First-principles data

Q: What does MACE-MPA-0 (machine-learned potential) give for AlGeN2 in #194 (remark: without LO-TO splitting)?
A: The highest optical phonon frequency at Γ is 820 cm⁻¹.

Q: What does DFT (PBE) give for AlBP2 in #160 (remark: without LO-TO splitting)?
A: The highest optical phonon frequency at Γ is 696 cm⁻¹.

Q: What does PW91 give for a two-dimensional structure of Bi2Te3 (+1% biaxial strain in its plane) (remark: without LO-TO splitting)?
A: The highest optical phonon frequency at Γ is 138 cm⁻¹.

Q: What does GFN1-xTB (tight binding) give for wurtzite InN in #186 (+0.5% biaxial strain in the (0001) plane) (remark: without LO-TO splitting)?
A: The highest optical phonon frequency at Γ is 429 cm⁻¹.
As measured, InN (F-43m) has a highest zone-centre phonon of 457 cm⁻¹ (film, Raman scattering).